crystal & space group & system & functional & remark & result & lab value \\
\hline
rhombohedral β-CuCNS & - & - & PBEsol & - & atomic volume 16.6 Å³/atom & CuCNS (Pbca): volume 16.53 Å³/atom (diffraction) \\
Pd$_{5}$NiV$_{2}$ & I4/mmm, No. 139 & - & PBEsol & without LO-TO splitting & highest phonon wavenumber at q = 0 (without LO–TO splitting) 265 cm-1 & - \\
Au6Pd & P4/mmm & - & SevenNet-l3i5 (machine-learned potential) & without LO-TO splitting & highest phonon wavenumber at q = 0 (without LO–TO splitting) 143 cm-1 & - \\
Bi$_{2}$SnZn & I$\bar{4}$2d, No. 122 & - & vdW-DF-cx & doubtful: it includes the strain energy of another functional's geometry & formation energy 0.12 eV atom⁻¹ & - \\
Zr3TiNb2N6 & C2/m & - & optB86b-vdW & - & formation energy -1.67 eV atom⁻¹ & - \\
Al$_{4}$S$_{2}$TeSe$_{3}$ & P1, No. 1 & - & r2SCAN & - & atomic volume 25.7 Å³/atom & - \\
TiAgF6 & P-1 & +1.5% biaxial strain in the (001) plane, other dimensions held & PBEsol & - & maximum atom-resolved spin moment 0.594 μ_B; strain energy 0.458 meV/atom; direction-averaged in-plane stress σ$_{ip}$ (positive for tension) 0.340 GPa & - \\
CdTe & - & -0.5% uniaxial strain along [111] & WC & - & theoretical energy band gap 0.52 eV & unstrained CdTe (F-43m): band gap 1.56 eV (bulk) \\